{"compound": "Ni₄W", "space_group": "I4/m, #87", "expt.": "volume 11.67 Å³/atom (diffraction)", "method": "HSE", "V/N [A^3/atom]": 11.3}
{"compound": "CaFe2O4-type SrY₂O₄", "expt.": "volume 14.58 Å³/atom (diffraction)", "method": "HSE", "V/N [A^3/atom]": 14.6}
{"compound": "GaBiCl6", "space_group": "P312", "method": "r2SCAN+D3(BJ)", "V/N [A^3/atom]": 27.8}
{"compound": "fluorite-type PtIn₂", "system": "uniaxial strain ∥ [110]: +2.25%", "expt.": "unstrained PtIn2 (Fm-3m): volume 21.37 Å³/atom (diffraction)", "method": "MACE-MPA-0 (machine-learned potential)", "V/N [A^3/atom]": 22.8}
{"compound": "Ti₄PdAg", "space_group": "Cmmm, #65", "method": "DFT-LDA", "V/N [A^3/atom]": 15.6}
{"compound": "ZrRhNiGa", "space_group": "F4̄3m, #216", "method": "HSE", "V/N [A^3/atom]": 14.8}
{"compound": "MoN", "space_group": "P6₃/mmc, #194", "expt.": "MoN (P63mc): volume 10.01 Å³/atom (diffraction)", "method": "TPSS", "V/N [A^3/atom]": 10.1}
{"compound": "Ca2IrH5", "space_group": "I4mm", "method": "HSE12s", "V/N [A^3/atom]": 11.8}